Computed values

PET-OMat-S (machine-learned potential) predicts that Ti3Co3GeSi2 (space group P-62m, No. 189) has a ΔH_f of -0.71 eV atom⁻¹.
GGA-PBEsol predicts that PtIrSi2(100) (space group Pmn21, No. 31) (5.3 Å film) has an E_vac − E_F of 4.93 eV.
DFT-LDA predicts that a neutral Mg vacancy defect in CdI2-type MgI2 (27-atom cell) has a maximum local spin moment of 0.000 Bohr magnetons.
HSE06@PBE gives a neutral O vacancy (site 2 of 2) in YInO3 (space group R32) (30-atom cell) a theoretical largest energy gap near the Fermi level of 2.100 eV and a theoretical ε(lowest unoccupied) − ε(highest occupied) of 2.100 eV. In experiments on undoped YInO3 (P63cm), the band gap is 3.8 eV (powder, diffuse reflectance edge).